HfMoN2 (P4/mmm), on the lattice of TiMoN2 by RPBE → near-Fermi-level density of states (DOS, window half-width ≈ 0.2 eV) 0.562 states/eV per atom, average vF 5.443 10⁵ m/s
MnFeCo (P3m1, #156) by LDA → near-Fermi-level density of states (DOS, window half-width ≈ 0.2 eV) 1.431 states/eV per atom, average vF 2.852 10⁵ m/s, largest on-site spin moment 0.000 μB
V₃Sb₂ (R3̄m, #166) by GGA-PBEsol → near-Fermi-level density of states (DOS, window half-width ≈ 0.2 eV) 0.867 states/eV per atom
Ta₂Ti₂CN (Pm, #6), on the lattice of Hf2Ti2CN by MS2 → near-Fermi-level density of states (DOS, window half-width ≈ 0.2 eV) 0.494 states/eV per atom
α-hafnium metal by LDA → near-Fermi-level density of states (DOS, window half-width ≈ 0.2 eV) 0.823 states/eV per atom, average vF 3.413 10⁵ m/s, isotropically averaged Drude plasma energy 4.239 eV, in-plane Drude plasma frequency 4.157 eV, c-axis Drude plasma frequency 4.400 eV, product of resistivity and electron mean free path, averaged over directions 13.53 10⁻¹⁶ Ω m²
TaNbCN (P3m1, #156), +2.4% uniaxial strain along [0001] by PW91 → near-Fermi-level density of states (DOS, window half-width ≈ 0.2 eV) 0.536 states/eV per atom, average vF 3.639 10⁵ m/s
IrNiSi2 (Pmn21) by LDA → near-Fermi-level density of states (DOS, window half-width ≈ 0.2 eV) 0.179 states/eV per atom
lead ferrotantalate (Pb₂FeTaO₆) (Pmm2, #25), -1% biaxial strain in the (010) plane by rSCAN (remark: not the ground state) → near-Fermi-level density of states (DOS, window half-width ≈ 0.2 eV) 0.109 states/eV per atom, near-EF spin polarization -60.62 %, largest on-site spin moment 4.062 μB; vs lab value: unstrained Pb2FeTaO6 (alloy, R3m): ordered moment = 3.08 μB (for Fe, 10 K, neutron powder diffraction)